Computed values

Compound & Symmetry & System & Method & Remark & Result & experiment \\
\hline
TbPtC2 & Amm2 & -2% uniaxial strain along [100] & r²SCAN & doubtful: the cells may be in different spin or electronic states, so their differences needn't come from the stated change & net magnetization 1.46 Bohr magnetons per atom & - \\
Ge4Si3 & R3m & - & GFN1-xTB (tight binding) & - & cell volume per atom 23.2 Å³/atom & - \\
SSe4SnZn4 & R3m & - & rev-vdW-DF2 & - & E_form -0.47 eV atom⁻¹ & - \\
C2Cr2N3Ti3 & I4mm & - & HSE & - & maximum local spin moment 2.713 Bohr magnetons & - \\
NbW4Mo5 & P4/mmm & - & MACE-MPA-0 (machine-learned potential) & - & E_form -0.04 eV atom⁻¹ & - \\
Na2Se3Si & Cmc21 & (001) in-plane biaxial strain of +1%, no out-of-plane cell relaxation & GGA-PBEsol & - & conduction-band effective mass 0.29 mₑ & - \\
CrV3 & P4/nmm & - & HISS+SOC & - & cell volume per atom 12.5 Å³/atom & - \\
Ag2KRbTe2 & P-3m1 & - & B3PW91 & - & calculated energy gap 1.66 eV & - \\
ILa2O4Yb & P4/mmm & - & MACE-MPA-0 (machine-learned potential) & without LO-TO splitting & maximum zone-center phonon frequency (no LO-TO splitting) 364 1/cm & - \\
Ga4PtRu3 & R-3m & - & r²SCAN & - & cell volume per atom 13.7 Å³/atom & - \\
Cs2F6Fe & P-3m1 & non-spin-polarized & TM & - & N(E) within ~0.4 eV of EF 0.925 states/eV per atom & - \\
Nb5Ge & P-62m & - & RPA@r2SCAN & - & E_form 0.05 eV atom⁻¹ & - \\
AuIn2 & Pnma & biaxially strained by +0.8% in the (100) plane & r²SCAN & - & first-shell In bond distance (max.) 3.575 angstrom; out-of-plane strain normal to (100) -0.935 % & - \\
CSe2 & Cmce & 1 GPa & HSE06+D3 & - & cell volume per atom 28.0 Å³/atom & - \\
C18H10Cl2O2S2 & P-1 & 3 GPa & GW (G0W0@HSE06) & - & calculated energy gap 2.86 eV & C18H10Cl2O2S2 (P-1) at ambient pressure: optical gap 2.08 eV (295 K, optical spectroscopy) \\
AlBCdO6Sn & R3 & - & r²SCAN & doubtful & harmonic average of the effective mass of holes over crystal directions 4.125 mₑ & - \\